r2SCAN run on Li4TeSeO8 [#38] (remark: doubtful) finished: hole mass (harmonic mean over directions) = 2.546 m_e
SevenNet-l3i5 (machine-learned potential) run on ZrTiSi4 [#6] finished: volume = 15.5 Å³ per atom
AM05 run on La2TiMoN4 [#187], sulfur incorporated on the nitrogen sublattice (next to 3 La, 1 N and 3 Ti), 1-in-16 replacement finished: density of states within about 0.4 eV of the Fermi level = 0.290 states/eV per atom
PET-MAD-S 1.6 (machine-learned potential) run on Hf4TiCN4 [#8], neutral carbon-on-nitrogen antisite defect (site 3 of 4), supercell size: 30 atoms, reference: pure elements finished: defect formation energy = 1.20 eV
PET-OMat-S (machine-learned potential) run on CrMoCN [#187] finished: lowest optical phonon at the zone centre (negative if imaginary) = 124.3 cm⁻¹
r2SCAN run on Ti2CN [R-3m], P substituting for N, 14.3% P finished: lattice constant a = 3.069 Å, lattice constant c = 15.07 Å, mean distance from the doped site to its 6 nearest neighbours = 2.317 Å, change in volume per atom = 4.171 %
rSCAN run on KRb2Au3Sb2 [#166], neutral rubidium monovacancy, supercell size: 32 atoms, reference: pure elements (remark: doubtful: it includes the strain energy of another functional's geometry) finished: defect formation energy = 1.72 eV
r2SCAN run on MoReS4, 2D slab finished: density of states within about 0.4 eV of the Fermi level = 0.394 states/eV per atom
MACE-MPA-0 (machine-learned potential) run on CaZnCd2O4 [#111] finished: shear modulus (Hill average) = 20.62 GPa, Young's modulus (Hill average) = 57.43 GPa, highest zone-centre vibration of the computed cell = 452.7 cm⁻¹, energy of mixing from ZnCd3O4 and Ca3ZnO4 in the P-43m structure = -16.81 meV/atom, Poisson's ratio (Hill average) = 0.392, longitudinal speed of sound in a polycrystal = 4.764 km/s
r2SCAN run on TiGe2O6 [#21] finished: volume = 17.7 Å³ per atom
PBE run on Cu3Si [#139], (100) slab, 3.6 Å thick film finished: calculated band gap = 0.00 eV
PBEsol run on GaBNSb [#160] finished: lattice constant a = 3.465 Å, lattice constant c = 17.34 Å, density = 5.978 g/cm³, mean distance to the nearest neighbour = 1.849 Å, shortest distance between two atoms = 1.541 Å
PBEsol run on HfZrSi2O8 [I-4m2], Al substituting for Si (site 1 of 2), 1 in 6 (remark: doubtful) finished: net spin moment of the cell = 0.483 μB, largest spin moment on one atom = 0.043 μB
r²SCAN+rVV10 run on Ga2Al2P3As [Cm], (010) surface, 7.9 Å film (remark: doubtful: it includes the strain energy of another functional's geometry) finished: surface energy = 1.04 J/m²
r2SCAN run on Ag3VO4 [P-1], Cl substituting for O (3-fold site), 1 in 16 finished: lattice constant a = 5.025 Å, lattice constant b = 5.688 Å, lattice constant c = 9.616 Å, mean distance from the doped site to its nearest neighbour = 2.267 Å, change in volume per atom = 4.137 %
rev-vdW-DF2 run on GeBiSbTe4 [#160], 2D slab, 1L finished: hole mass (harmonic mean over directions) = 0.398 m_e
PBEsol run on PdNi [#166], (11-20) slab, 8.1 Å thick film finished: density of states within about 0.2 eV of the Fermi level = 1.757 states/eV per atom, spin polarisation near the Fermi level = -80.99 %, largest spin moment on one atom = 0.940 μB
HSE06@PBE run on rock-salt SrSe [Fm-3m] finished: calculated band gap = 3.08 eV [experiment: band gap 3.81 eV (single crystal, optical spectra)]
PBE run on Zr2VN3 [P-3m1], (10-10) surface, 8.1 Å film (remark: doubtful) finished: density of states within about 0.2 eV of the Fermi level = 0.485 states/eV per atom
WC run on NiAg3 [#221], (111) slab, 9.0 Å thick film (remark: doubtful) finished: density of states within about 0.2 eV of the Fermi level = 0.536 states/eV per atom
HSE06@PBE run on GaAlN2 [#31], (100) slab, 7.9 Å thick film finished: electron affinity = 3.11 eV
r2SCAN run on Au4Al5Ga3 [#215] finished: energy of formation = -0.39 eV per atom
LDA run on 1T-VTe2 [#164], 2D slab, number of layers: 4 finished: density of states within about 0.2 eV of the Fermi level = 0.803 states/eV per atom, spin polarisation near the Fermi level = -0.78 %, largest spin moment on one atom = 0.607 μB
MACE-MPA-0 (machine-learned potential) run on rock-salt TaC [Fm-3m], (110) surface, 11.1 Å film finished: surface energy = 2.65 J/m² [experiment: TaC (phase not stated): mean surface energy 1.29 J/m² (1373 K)]
PBE run on FeB-type ZrGe, (100) slab, 3.5 Å thick film finished: surface energy = 1.94 J/m²
PBE+D3(BJ) run on BeAlB [F-43m], (110) surface, 5.2 Å film (remark: doubtful: it includes the strain energy of another functional's geometry) finished: surface energy = 2.32 J/m²
PBE run on Cd3Zn2S4Te [#8], manganese incorporated on the zinc sublattice (next to 1 S and 3 Te), 1-in-6 replacement (remark: doubtful: it includes the strain energy of another functional's geometry) finished: substitution energy = 0.47 eV
PBE run on CuPt [#123] finished: density = 15.46 g/cm³, mean distance to the nearest neighbour = 2.668 Å, mean distance from Pt to its 12 nearest neighbours = 2.701 Å, mean distance from Cu to its 12 nearest neighbours = 2.701 Å [experiment: CuPt (hongshiite, R-3m): density 15.63 g/cm³]
PET-OMat-S (machine-learned potential) run on TiWAl4 [#38], (010) slab, 9.6 Å thick film finished: surface energy = 1.65 J/m²
PBEsol run on TaNbAl6 [#12] finished: density of states within about 0.4 eV of the Fermi level = 0.167 states/eV per atom
MS2 run on Sr4Pd8As4BiSbP2 [#107] (remark: doubtful: it includes the strain energy of another functional's geometry) finished: energy of formation = -0.73 eV per atom
PBE0@PBE run on alpha-GaN, (10-10) slab, 8.4 Å thick film finished: ionization potential = 6.85 eV [experiment: GaN (P63mc): ionisation energy 7.5 eV (p-type; sum of electron affinity and band gap)]